Calculated properties

[DD-RSH-CAM with spin-orbit coupling] cubic sodium thioantimonate: computed bandgap = 4.0 eV
[HSE06 hybrid DFT] WO₂F₂ (tungsten difluoride dioxide) (space group Fmm2): computed bandgap = 4.2 eV
[DFT (PBE)] CaIn₅Sn₂ (space group I4/mmm): computed bandgap = 0.0 eV
[HSE06 hybrid DFT] hieratite (potassium hexafluorosilicate): computed bandgap = 9.7 eV [expt.: optical gap 9.6 eV (powder, 7.3 K, exciton peak in synchrotron VUV luminescence excitation spectrum)]
[HSE06 hybrid DFT] Ag3In3Te4I4 (space group P-4): computed bandgap = 1.7 eV
[HSE06 hybrid DFT] RbPbF₃ (rubidium lead fluoride) (space group R3c): computed bandgap = 5.1 eV
[r2SCAN meta-GGA] B₂C₂Ca (space group Pbcn): computed bandgap = 0.1 eV
[HSE06 hybrid DFT] Mg6COF6 (space group Fm-3m): computed bandgap = 2.7 eV